PBEsol run on ordered ZnTe0.75Se0.25 (#215) finished: birefringence (extraordinary less ordinary index) = 0.000
r2SCAN+D3(BJ)-ATM run on Ga3CuP2S2 (#115) finished: volume = 19.2 Å³/atom
r2SCAN run on KBrI2 (#194) finished: density = 2.661 g/cm³, mean distance to the nearest neighbour = 2.960 Å, lattice constant a = 5.629 Å, lattice constant c = 16.96 Å, mean distance from the I site to its first shell of neighbours = 2.757 Å
r2SCAN run on eta-Ti3N2 finished: density of states within about 0.2 eV of the Fermi level = 0.408 states/eV per atom
LDA run on Ga2AgPt2 (#164) finished: formation energy = -0.39 eV/atom
PET-OMat-S (machine-learned potential) run on TiGeAs (#107) finished: formation energy = -0.44 eV/atom
MS1 run on AuPtNb6 (#200) finished: volume = 17.3 Å³/atom
PET-MAD-S 1.6 (machine-learned potential) run on TaP4 (#15) (remark: without LO-TO splitting) finished: highest zone-center phonon = 494 cm-1
r2SCAN run on HgCd4SeTe4 (#119) finished: hole mass (harmonic mean over directions) = 0.160 m_e
PBEsol run on Fr4Au4Se3S (Imm2), at 4.5 GPa (remark: without LO-TO splitting) finished: highest zone-center phonon = 351 cm-1
HSE06 run on TaAs2 (#181) finished: bulk modulus = 162 GPa
r2SCAN run on AlPdTi (#194) finished: density of states within about 0.2 eV of the Fermi level = 0.702 states/eV per atom, Drude plasma energy (mean over directions) = 4.654 eV, Drude plasma energy (in the basal plane) = 2.957 eV, Drude plasma energy (along c) = 6.891 eV, resistivity times mean free path, ρλ (mean over directions) = 10.22 10⁻¹⁶ Ω m², resistivity times mean free path, ρλ (in the basal plane) = 22.08 10⁻¹⁶ Ω m²
PBEsol run on Al4PAsSb2 (R3m), +3.6% shear strain between [1-100] and [11-20] (remark: without LO-TO splitting) finished: highest zone-center phonon = 415 cm-1
M06-2X run on Th2P2Se (#164) finished: computed band gap = 2.68 eV
optB88-vdW run on SnZn2AuCa (#107), cell parameters taken from CaAuZn2Ge finished: density of states within about 0.2 eV of the Fermi level = 0.394 states/eV per atom
MACE-MPA-0 (machine-learned potential) run on Ga5NAs4 (#82) finished: bulk modulus = 65 GPa
HSE06 run on GaIrTiZn (#216), cell parameters taken from MgTiIrGa finished: mean distance to the nearest neighbour = 2.680 Å, mean distance from the Zn site to its 8 nearest neighbours = 2.680 Å
HISS run on ZnMg3Se2Te2 (#38) finished: volume = 28.6 Å³/atom
PBEsol run on Cs2SrPb2Se4 (C2/m), -0.5% biaxial strain in the (001) plane finished: energy relative to the unstrained cell = 0.238 meV/atom, mean in-plane stress, positive in tension = -0.218 GPa
rev-vdW-DF2 run on GeInSbSe (#156) finished: volume = 29.6 Å³/atom
HISS run on Rh3W (#194) finished: volume = 13.7 Å³/atom [experiment: volume 14.00 Å³/atom (diffraction)]
MACE-MPA-0 (machine-learned potential) run on SrS2 (Immm) finished: lowest optical phonon at the zone centre (negative if imaginary) = 107.0 cm⁻¹
PET-OMat-S (machine-learned potential) run on Mn4STe3 (R3m) (remark: not the ground state) finished: volume = 29.3 Å³/atom
r2SCAN run on PdRb2H6 (#225), -1.6% [110] uniaxial strain finished: density = 3.058 g/cm³, mean distance to the nearest neighbour = 1.937 Å, shortest distance from Pd to its first shell of neighbours = 1.629 Å, longest distance from Pd to its first shell of neighbours = 1.629 Å, mean transverse strain = 0.460 %
rVV10 run on ordered Zr0.5Ti0.5Te2 (#10), [010]–[100] shear strain: +5.4% finished: density of states within about 0.2 eV of the Fermi level = 0.387 states/eV per atom, energy relative to the unstrained cell = 4.247 meV/atom, shear stress = 0.833 GPa
MACE-MPA-0 (machine-learned potential) run on CaSc2O4 (P21/m) finished: formation energy = -3.48 eV/atom
PBEsol run on Al4CuCo (#166) finished: resistivity times mean free path, ρλ (in the basal plane) = 8.742 10⁻¹⁶ Ω m², resistivity times mean free path, ρλ (along c) = 11.20 10⁻¹⁶ Ω m², Poisson's ratio (Hill average) = 0.303, longitudinal speed of sound in a polycrystal = 6.536 km/s, transverse speed of sound in a polycrystal = 3.476 km/s, elastic Debye temperature = 466.6 K
DD-PBE0 run on CdSr2O2ClBr (#107) finished: computed band gap = 3.22 eV
PET-OMat-S (machine-learned potential) run on CoIrTiGe (#119), +2% [001] uniaxial strain finished: lowest optical phonon at the zone centre (negative if imaginary) = 127.7 cm⁻¹
r2SCAN run on AlZn2AgSe3S (#8) finished: formation energy = -0.82 eV/atom
HSE06 run on Ni2PtPd (#123) finished: bulk modulus = 175 GPa
PBEsol run on FeNi2Te4 (C2/m), at 5 GPa (remark: doubtful: the average over energy may be far from the value at the Fermi level itself, and can even change the other way) finished: density of states within about 0.2 eV of the Fermi level = 0.780 states/eV per atom